C18H4Cl4As4S4 (space group #2) by LDA → calculated smallest direct gap 0.757 eV
GeBrF3 (space group Cmc21), at 3 GPa by r2SCAN0 → calculated smallest direct gap 6.236 eV
LiGaO2 (space group #166) by DD-r2SCANH → calculated smallest direct gap 5.905 eV; vs experiment: LiGaO2 (Pna21): band gap 5.6 eV (powder, optical band gap)
LaYAl2O6 (space group #155) by r2SCAN → calculated smallest direct gap 5.113 eV
MgZn5Se2Te4 (space group #156), +2.4% (0001) biaxial strain by HSE06 → calculated smallest direct gap 1.714 eV, hole effective mass (harmonic mean over directions) 0.344 m0, E_strained − E_unstrained 9.241 meV per atom, mean in-plane stress (negative in compression) 2.168 GPa
BiSeBr (space group #11) by r2SCAN+D4 → calculated smallest direct gap 1.855 eV; vs experiment: BiSeBr (Pnma): smallest direct gap 1.54 eV (film, room-temperature photoluminescence peak)
TiGeO4 (space group #82), +1.5% biaxial strain in (001), no Poisson relaxation by DD-RSH-CAM → calculated smallest direct gap 9.413 eV
ScSCl (space group R3m) by HSE06+D3 → calculated smallest direct gap 3.869 eV, shear modulus (VRH average) 6.82 GPa, VRH Young's modulus 18.13 GPa, C11 45.39 GPa, C12 21.70 GPa, C13 8.09 GPa
C6H8N10O10 (space group #2), +1% biaxial strain in (001), no Poisson relaxation by DD-PBE0 → calculated smallest direct gap 5.183 eV
Li2YSbS4 (space group I-4m2) by r2SCAN (remark: doubtful: the gap is so narrow that the bands may be crossed or inverted) → calculated smallest direct gap 0.086 eV
Ruddlesden-Popper Sr2TiO4 (space group I4/mmm) by GW (G₀W₀@PBEsol) → calculated smallest direct gap 4.088 eV
Bi6S2Te7 (space group C2/m), -3% biaxial strain in the (100) plane by GW (G₀W₀@r2SCAN) → calculated smallest direct gap 0.951 eV
Mo2S2SeTe (space group P3m1), -1% biaxial strain in the (0001) plane by GW (G₀W₀@PBE) → calculated smallest direct gap 1.623 eV
La2MoO6 (space group #121), under 3 GPa by r2SCANh → calculated smallest direct gap 4.813 eV, median ħω of optical transitions 9.228 eV; vs experiment: La2MoO6 (I-42m) at ambient pressure: band gap 3.65 eV (powder, absorption edge from reflection spectrum)
NiCdF6 (space group #148), +1% axial strain in the [0001] direction by MN12-SX → calculated smallest direct gap 4.361 eV
SrCd2Br6 (space group #12) by LC-ωPBE → calculated smallest direct gap 9.102 eV